vysotskite (PdS) (P42/m) / DFT (PBEsol) / volume per atom: 16.9 Å3/atom [experimental value: volume = 17.07 Å³/atom (diffraction)]
orthorhombic AlGa2N2Sb (Imm2) / DFT (PBE) / near-Fermi-level density of states (DOS, window half-width ≈ 0.2 eV): 0.197 states/eV per atom
tetragonal CuAg (P4/mmm) / DFT (PBEsol) / Debye temperature (elastic): 295.1 K
tetragonal Al4Ni3Pt (P4/mmm), +3.6% [001]/[110] shear strain / DFT (r2SCAN) / mean NN distance: 2.464 Å / min. Pt–1NN distance: 2.601 Å / maximum first-shell Pt–neighbour separation r_max: 3.123 Å
CrBiMoSb3 (Pm) / DFT (PBEsol) / enthalpy of formation: 0.22 eV/atom
tetragonal MnSi2 (I4/mcm) / CHGNet 0.3.0 (machine-learned potential) / minimum optical phonon frequency ω_min at the Γ point (imaginary modes negative): -77.89 1/cm
rhombohedral CdP2SnS6 (R-3), R-3 site ordering, fraction of unlike pairs = 100% / optB88-vdW (remark: doubtful: it includes the strain energy of another functional's geometry) / energy relative to the R3 ordering: 1.253 meV per atom
tetragonal Au2Mn (I4/mmm) / optB88-vdW / calculated VBM–CBM gap: 0.00 eV
monoclinic SnIn4Cu5 (Cm) / DFT (PBEsol) / volume per atom: 17.6 Å3/atom
trigonal AlIn2Sb3 (P3m1) / GW (G₀W₀@PBE) / calculated direct band gap: 0.738 eV
monoclinic NiFe7 (C2/m), +1.6% uniaxial strain parallel to [100] / DFT (PBEsol) / net magnetization: 2.26 μB per atom
monoclinic HgCd5Se3Te3 (Cm) / DFT-LDA / volume per atom: 30.6 Å3/atom
tetragonal AlBP2 (P-4m2) / PET-OMAD-S (machine-learned potential) / enthalpy of formation: -0.26 eV/atom
orthorhombic ordered Ga0.5Al0.5P0.5As0.5 (Pmm2), under biaxial strain of +0.5% in the (001) plane / DFT (PBEsol) / maximum first-shell P–neighbour separation r_max: 2.385 Å / strain perpendicular to the (001) plane: -0.486 %
hexagonal AlBN2 (P-6m2), under 1.5 GPa / hybrid DFT (HSE06) / calculated VBM–CBM gap: 3.44 eV
orthorhombic SnMg14Sb (Amm2), under biaxial strain of -0.8% in the (001) plane / DFT (PBEsol) / length of lattice vector a: 10.00 Å / lattice parameter b: 6.743 Å / length of lattice vector c: 10.68 Å / theoretical density: 2.678 g/cm^3 / mean NN distance: 3.100 Å / min. Sn–1NN distance: 3.107 Å
rhombohedral Ni3S2 (R32), -2.4% [11-20] uniaxial strain, lateral dimensions fixed / DFT (PBEsol) / mean NN distance: 2.184 Å / min. Ni–1NN distance: 2.183 Å / maximum first-shell Ni–neighbour separation r_max: 2.485 Å
B3P2As (Cmc21) / DFT (PBEsol) (remark: without LO-TO splitting) / highest Γ-point phonon frequency: 784 1/cm
hexagonal Ru3LaSi2 (P6/mmm), under biaxial strain of -0.8% in the (0001) plane / DFT (PBEsol) / near-Fermi-level density of states (DOS, window half-width ≈ 0.2 eV): 0.939 states/eV per atom / strain-induced change in total energy: 1.721 meV per atom / mean in-plane stress (negative in compression): -1.925 GPa
trigonal ordered CdS0.5Te0.5 (P3m1), under biaxial strain of +1.5% in the (0001) plane / MACE-MPA-0 (machine-learned potential) / volume per atom: 32.0 Å3/atom
LaScTaNbO8 (P2) / DFT (r2SCAN) / theoretical density: 6.329 g/cm^3 / mean NN distance: 1.973 Å / length of lattice vector a: 5.109 Å / lattice parameter b: 5.721 Å / length of lattice vector c: 5.271 Å / conventional unit-cell parameter β: 93.98 °
Sr2HfZrO6 (Fm-3m), at 3 GPa / DFT-LDA / electron effective mass m*: 0.46 m0
cubic SnAgNi2 (Fm-3m), +2.4% (111) biaxial strain, out-of-plane dimension fixed / optB88-vdW (remark: doubtful: it includes the strain energy of another functional's geometry) / strain-induced change in total energy: 2.632 meV per atom
face-centered cubic La / r2SCAN+rVV10 (remark: doubtful) / near-Fermi-level density of states (DOS, window half-width ≈ 0.2 eV): 1.780 states/eV per atom